First-principles data

## GaBP2 (P3m1)
DFT (PBEsol) results
mean atomic volume: 16 Å³/atom

## YbPtSb (F-43m)
hybrid DFT (HSE06) results
near-Fermi-level density of states (DOS, window half-width ≈ 0.4 eV): 1.528 states/eV per atom

## Mg3Zn2O5 (I4/mmm)
DFT (PBEsol) results
minimum optical phonon frequency ω_min at the Γ point (imaginary modes negative): 115.1 cm-1
κl,avg (300 K): 13.01 W/mK
lattice thermal conductivity perpendicular to the c axis at room temperature: 14.26 W/mK
mean phonon thermal conductivity κph at room temperature, excluding phonon-isotope scattering: 13.29 W/mK

## rhombohedral Ti3S5Se (No. 146)
r²SCAN+D3(BJ) results
mean atomic volume: 20 Å³/atom

## tetragonal CaMgS2 (No. 123), +3.6% biaxial strain in the (001) plane, other dimensions held
hybrid DFT (HSE06) results
theoretical band-gap energy: 2.9 eV

## K5H4F (R-3m)
SevenNet-0 (machine-learned potential) results
mean atomic volume: 22 Å³/atom

## IrPdO4 (Cmmm), +2.25% biaxial strain in the (001) plane
hybrid DFT (HSE06) results
total magnetic moment per atom: 0.2 μ_B/atom

## tetragonal VNi6Bi (No. 123)
DFT (r2SCAN) results
remark: doubtful: the average over energy may be far from the value at the Fermi level itself, and can even change the other way
near-Fermi-level density of states (DOS, window half-width ≈ 0.2 eV): 0.752 states/eV per atom

## sphalerite-type cadmium selenide, -3% uniaxial strain along [110]
hybrid DFT (HSE06) results
theoretical band-gap energy: 1.4 eV
experiment: unstrained CdSe (sphalerite, F-43m): band gap 1.7 eV (300 K, direct)

## orthorhombic magnesium orthogermanate (No. 70)
DFT (PBEsol) results
minimum optical phonon frequency ω_min at the Γ point (imaginary modes negative): 27.05 cm-1
average ε∞: 3.353
directionally averaged long-wavelength refractive index: 1.831
experiment: Mg2GeO4 (Fd-3m): refractive index 1.769 (powder, at 589 nm, grain immersion in white light)

## orthorhombic Rb2CaI3Cl (No. 71)
EV93 results
average ε∞: 2.820
directionally averaged long-wavelength refractive index: 1.679

## trigonal Ba3SrTa2S9 (No. 164)
r²SCAN+D3(BJ)-ATM results
formation energy from the elements: -1.9 eV/atom